Calculated properties

orthorhombic AlN₂Sc [No. 59], +1.5% [100] uniaxial strain; HSE06; calculated lowest direct bandgap: 2.042 eV
orthorhombic Au₂Cs₃I [No. 71], -2% [001] uniaxial strain; r²SCAN+SOC; average volume per atom: 51.6 Å3/atom
InSnSb [P63mc]; r²SCAN+D3(BJ) (remark: doubtful); DOS within ~0.2 eV of EF: 0.382 states/eV per atom
Y2PdAg [P4/mmm], -2% biaxial strain in the (110) plane; HSE06; calculated bandgap: 0.00 eV
cuprite (Cu₂O), +0.75% [111] uniaxial strain; optB88-vdW; strain energy Es: -0.044 meV atom⁻¹; uniaxial tensile stress (negative in compression): -0.160 GPa
monoclinic BrClH₂O₂PbSr [No. 8]; HSE06; enthalpy of formation: -1.66 eV atom⁻¹
cubic MgO₄Zn₃ [No. 215], under an applied pressure of 2 GPa; r²SCAN; calculated lowest direct bandgap: 1.857 eV; vs measured: Mg0.25Zn0.75O (alloy, wurtzite, P63mc): band gap = 3.8 eV (film, 300 K, optical absorption)
NbWSiC3 [P3m1]; PBEsol (remark: without LO-TO splitting); ω_max(Γ): 740 cm^-1